## EuFe2Al10 in Cmcm
PBE+U results
magnetization M: 0.00 μB per atom

## MnNiAl2 in No. 123
DFT-PBE results
magnetization M: 0.54 μB per atom
expt.: Ni0.5Mn0.5Al (alloy, Pm-3m): saturation moment per atom 0.385 μB (4 K, vibrating sample magnetometry)

## MnFeNi6 in No. 123, +1% [001] uniaxial strain
DFT-PBE results
magnetization M: 1.20 μB per atom

## CdMnSe2 in No. 160
PW91 results
magnetization M: 1.25 μB per atom

## silver chromium dioxide (AgCrO2) in No. 160
DFT-PBEsol results
remark: not the ground state
magnetization M: 0.74 μB per atom

## Cu2MnPbTe4 in I-42m, at 4 GPa
DFT-PBEsol results
magnetization M: 0.45 μB per atom

## Cu2Sc3GaO8 in R-3m, -1.5% biaxial strain in the (11-20) plane
DFT (r2SCAN) results
magnetization M: 0.14 μB per atom

## FeCo in R-3m
LDA (VWN) results
magnetization M: 1.56 μB per atom
expt.: FeCo (CuZn type, Pm-3m): saturation moment per atom 2.35 μB (0 K, ordered state)

## Sc2Os2O7 in Fd-3m
DFT-PBEsol results
magnetization M: 0.10 μB per atom

## Co4VGeO8 in No. 1
PBE+U results
magnetization M: 0.93 μB per atom

## iron platinum (FePt) in No. 187
DFT-PBEsol results
magnetization M: 1.56 μB per atom
expt.: FePt (P4/mmm): saturation moment per atom 1.7 μB (magnetization)

## RbCuVN2 in No. 115
DFT (LDA) results
magnetization M: 0.00 μB per atom

## La4CuCoO8 in No. 65
DFT (r2SCAN) results
magnetization M: 0.23 μB per atom

## ferric antimonate (FeSbO4) in No. 22, (100) plane strained biaxially by +2.4%, remaining dimensions unchanged
PBE+U results
magnetization M: 0.00 μB per atom

## MnBi2Te4, sheet
LDA (VWN) results
magnetization M: 0.71 μB per atom

## Bi2FeAlO6 in R3
DFT (r2SCAN) results
remark: not the ground state
magnetization M: 0.50 μB per atom